Simulation summary

According to PBE0@PBE, a (110)-oriented surface of vacancy-ordered double perovskite Cs2PtBr6 in Fm-3m (t_film = 3.8 Å) has an EA of 3.83 eV.

According to PBEsol, a (11-20)-oriented surface of GaAlNAs in P3m1 (t_film = 5.4 Å) has an EA of 4.71 eV.

At the PBE level, the (110) surface of SnGeSe2 in Cmc21 (8.3 Å film) shows an EA of 3.83 eV.

According to revTPSS, a (100)-oriented surface of In2GaAs3 in I-4m2 (t_film = 8.4 Å) has an EA of 3.90 eV.

At the PBEsol level, a (010)-oriented surface of GaAl2Sb3 in Imm2 (t_film = 13.0 Å) shows an EA of 4.20 eV.

At the HSE06 level, P_S in a sheet of InS (doped with 12.5% phosphorus) (remark: doubtful) shows an EA of 5.76 eV.

At the PBE level, a sheet of WSSe in P-3m1 (1 layer) (remark: doubtful) shows an EA of 3.80 eV.

At the r2SCAN+D4 level, a sheet of tetradymite-type Sb2SeTe2 in R-3m (3 layers) shows an EA of 4.32 eV.

According to PBEsol, the (11-20) surface of ScAl3N4 in P3m1 (6.4 Å film) has an EA of 2.54 eV.

According to PBEsol, a (010)-oriented surface of ordered InSb0.5As0.5 in Cm (t_film = 13.4 Å) has an EA of 4.16 eV.

According to PBEsol, the (11-20) surface of wurtzite GaP in P63mc (3.8 Å film) has an EA of 3.89 eV. In experiments on GaP (F-43m), the electron affinity is 3.8 eV.

At the r2SCAN+rVV10 level, a (11-20)-oriented surface of ordered In0.6Al0.4As in R3m (t_film = 8.4 Å) shows an EA of 3.89 eV.

At the PBEsol level, a (100) film of ZrO2 (about 8 Å thick) shows an EA of 3.74 eV.

At the HSE06@PBE level, a nanosheet of BiSbSe3 shows an EA of 4.89 eV.

According to PBEsol, a (010)-oriented surface of ordered Ta0.5Nb0.5As0.5P0.5 in Imm2 (t_film = 3.4 Å) has an EA of 4.86 eV.

At the HSEsol level, a nanosheet of ordered W0.5Mo0.5Se2 in Pmmn (N = 2 layers) shows an EA of 3.80 eV.